Calculated properties

Formula	Space group	System	Method	Remark	Result	expt.
trigonal Ni<sub>2</sub>In<sub>3</sub>	P-3m1	-	PBEsol+DMFT	-	long-time d-shell moment in the paramagnet (maximum over sites) 0.037 μB; largest instantaneous d-electron local moment 0.953 μB	-
Ca2IrSn8	P4/mmm	Sr substituting for Ca, 1 in 8	MACE-MPA-0 (machine-learned potential)	-	substitution energy E<sub>sub</sub> -0.08 eV	-
monoclinic LaAs<sub>5</sub>	P2<sub>1</sub>/m	Pb<sub>As</sub> (5-fold site), substituted fraction x = 1/30	r2SCAN+SOC	doubtful: it includes the strain energy of another functional's geometry	substitution energy E<sub>sub</sub> 0.67 eV	-
hexagonal Ni<sub>2</sub>Mo<sub>3</sub>O<sub>8</sub>	P6<sub>3</sub>mc	Bi<sub>Ni</sub> (6-fold site), substituted fraction x = 1/4	LDA+U	doubtful: the cells may differ in a second way, such as a distortion that only some of them made, so their differences needn't come from the stated change	calculated largest E<sub>g</sub> near the Fermi energy 0.819 eV; calculated electronic gap between occupied and empty levels 0.000 eV	undoped Ni2Mo3O8 (polar hexagonal A2Mo3O8 (kamiokite type), P63mc): band gap 1.7 eV (single crystal, optical transmittance)